DFT results

Ti3S5Se (P3m1) by rev-vdW-DF2 → E_form -1.27 eV/atom
C24H12Cl4N4O2S8 (P-1) by r2SCAN+D3(BJ) → lattice parameter a 3.683 Å, b lattice parameter 12.08 Å, c 15.67 Å, D_calc 1.909 g/cm³, mean NN distance 1.305 Å, distance from oxygen to the closest atom in its first coordination shell 1.254 Å [observed: a = 3.757, b = 12.243, c = 15.804 Å (293.1 K, X-ray diffraction, on the paper's own axes)]
Sc2ZnSb4 (P-4m2), +1.6% biaxial strain in the (001) plane, other dimensions held by r2SCAN (remark: doubtful: the k-mesh, or the interpolation on it, may be too coarse) → density of states within about 0.2 eV of the Fermi energy 0.332 states/eV per atom
Pt4In3Sn (Fmmm), on the lattice of Pt4In3Ga by PBEsol → calculated energy gap 0.00 eV
TiPbSr2O6 (P4mm) by PBEsol → hole effective mass mh* harmonically averaged over directions 1.440 m_e
Ag2Li7 (P-31m) by PBEsol (remark: without LO-TO splitting) → highest optical phonon frequency at Γ 382 cm-1
CdZnFr2As2 (P-6m2), (0001) plane strained biaxially by +1% by SG4 → total energy per atom referenced to zero strain 1.753 meV/atom, mean biaxial stress (tension positive) 0.929 GPa
InAl6P7 (R3m) by r2SCAN → cell volume per atom 21.2 Å³/atom